Calculated properties

| Crystal | Space group | System | Theory | Result | expt. |
|---|---|---|---|---|---|
| orthorhombic silver bismuth sulphide | Pnma, No. 62 | - | DFT-r2SCAN | V/N 25.3 Å3/atom | AgBiS2 (P-3m1): volume 22.79 Å³/atom (diffraction) |
| tetragonal O4Zr3 | I-4m2, No. 119 | (001) surface | DFT-r2SCAN | surface energy per unit area 0.41 J/m² | - |
| triclinic Ag16Al15S8SbSe24 | P1, No. 1 | - | r²SCANh | ΔHf -0.78 eV per atom | - |
| rhombohedral B32FLi8Ti12 | R-3m, No. 166 | - | DFT-r2SCAN | V/N 9.3 Å3/atom | - |
| rhombohedral B4Ga3InO12 | R-3, No. 148 | - | r²SCAN+rVV10 | net magnetization 0.00 μB/atom | - |
| Cd4Te3Se | Pmm2 | (100) surface | r²SCAN+rVV10 | surface energy per unit area 0.39 J/m² | - |
| ZnIn7W12O48 | P1 | - | DFT-r2SCAN | mass density 5.17 g cm⁻³; signed distance to the hull of all other phases (positive above) 43 meV per atom; E_coh 5.80 eV per atom | - |
| monoclinic Al2As2TeZn | Cc, No. 9 | - | DFT-r2SCAN | net magnetization 0.00 μB/atom | - |
| monoclinic Hf4In4Nb2Pt6SbSn | C2, No. 5 | - | DFT-r2SCAN | V/N 18.9 Å3/atom | - |
| triclinic Na17Li3H2(CH3)2(CN2)8 | P1, No. 1 | - | r²SCAN+rVV10 | bulk modulus B0 38 GPa | - |
| KTa3Si6N12 | P-62m | - | DFT-r2SCAN | weighted surface energy of the Wulff shape 0.81 J/m²; area fraction of the dominant facet family in the Wulff shape 71 %; flatness of the equilibrium crystal shape 4.48; elongation of the equilibrium crystal shape 1; sphericity (Wulff construction) 0.63; formation energy of a 5 nm nanoparticle -1.101 eV per atom | - |
| Pt17Ge9 | Amm2 | (015) surface | DFT-r2SCAN | surface energy per unit area 1.37 J/m² | - |
| orthorhombic HfO3Sn | Pnma, No. 62 | - | DFT-r2SCAN | mass density 7.60 g cm⁻³; E_coh 6.25 eV per atom | - |
| monoclinic Ag7AsHgO8STe2 | P21, No. 4 | - | DFT-r2SCAN | calculated E_gap 0.60 eV | - |
| tetragonal Ni6SnTe2 | I4mm, No. 107 | - | DFT-PBEsol | ΔHf -0.21 eV per atom | - |
| cubic CdCl2O8 | Pa-3, No. 205 | - | DFT-HSE06 | net magnetization 0.00 μB/atom | - |